tetragonal SbTeO [I4/mmm, no. 139] / PBEsol (remark: without LO-TO splitting) / highest zone-center phonon frequency 335 cm⁻¹
BaGe2Sn3 [P6/mmm] / PBEsol (remark: without LO-TO splitting) / highest zone-center phonon frequency 134 cm⁻¹
NbMo3 [Fm-3m] / r²SCAN (remark: without LO-TO splitting) / highest zone-center phonon frequency 249 cm⁻¹
orthorhombic PNO2F6 [Cmmm, no. 65] / PBEsol+D3 (remark: doubtful: it relaxed to a cell whose proportions differ from the given one's by over 8%; without LO-TO splitting) / highest zone-center phonon frequency 2365 cm⁻¹
tetragonal Cd5OTe4 [I-4m2, no. 119] / r²SCAN (remark: without LO-TO splitting) / highest zone-center phonon frequency 282 cm⁻¹
Ti2Si3C5 [Imm2] / PBEsol (remark: without LO-TO splitting) / highest zone-center phonon frequency 810 cm⁻¹
tetragonal Sc2AgAsSe2 [I-4m2, no. 119], +1% uniaxial strain along [100] / r²SCAN (remark: without LO-TO splitting) / highest zone-center phonon frequency 274 cm⁻¹
Au2ZnGeTe4 [I-4] / r²SCAN (remark: without LO-TO splitting) / highest zone-center phonon frequency 208 cm⁻¹
tetragonal ZnReNb2 [P4/mmm, no. 123] / HSE06 (remark: without LO-TO splitting) / highest zone-center phonon frequency 242 cm⁻¹
tetragonal Hg2OTe [I-42d, no. 122] / r²SCAN (remark: without LO-TO splitting) / highest zone-center phonon frequency 346 cm⁻¹
scheelite-type lutetium arsenate / r²SCAN (remark: without LO-TO splitting) / highest zone-center phonon frequency 824 cm⁻¹ [measured: LuAsO4 (I41/amd): highest zone-centre phonon 905 cm⁻¹ (polarised Raman)]
beta-silicon nitride [P6_3/m, no. 176], +3.38% shear strain between [0001] and [11-20] / GFN1-xTB (tight binding) (remark: without LO-TO splitting) / highest zone-center phonon frequency 849 cm⁻¹ [measured: unstrained Si3N4 (P63/m): highest zone-centre phonon 1047 cm⁻¹ (Raman)]
monoclinic magnesium sesquicarbide [C2/m, no. 12], +1.5% biaxial strain in the (100) plane / PBEsol (remark: without LO-TO splitting) / highest zone-center phonon frequency 1714 cm⁻¹
ringwoodite (magnesium orthosilicate) / r²SCAN (remark: without LO-TO splitting) / highest zone-center phonon frequency 833 cm⁻¹ [measured: highest zone-centre phonon 834 cm⁻¹ (Raman)]
trigonal RhRbS2 [P-3m1, no. 164] / r2SCAN+D3(BJ)-ATM (remark: without LO-TO splitting) / highest zone-center phonon frequency 330 cm⁻¹
tetragonal tungsten digermanide [I4/mmm, no. 139], +1.5% uniaxial strain along [100], other dimensions held / PET-OMAD-S (machine-learned potential) (remark: without LO-TO splitting) / highest zone-center phonon frequency 256 cm⁻¹